Computed values

Al3GaO6 (#146) | PBE0 | calculated band gap 7.45 eV [measured: Al3GaO6 (alloy, R-3c): band gap 7.88 eV (film, XPS energy-loss onset)]
(11-20) AlInSb2 surface (#160), 11.2 Å thick film | DFT (PBE) | calculated band gap 0.60 eV
alpha-quartz SiO2 (P3221), (0001) surface, 9.1 Å film | DFT (PBEsol) | calculated band gap 3.72 eV [measured: bulk SiO2 (quartz, P3121): band gap 9.0 eV (approximate)]
Ba2GeSe2Te2 (#11) | GLLB-SC | calculated band gap 1.77 eV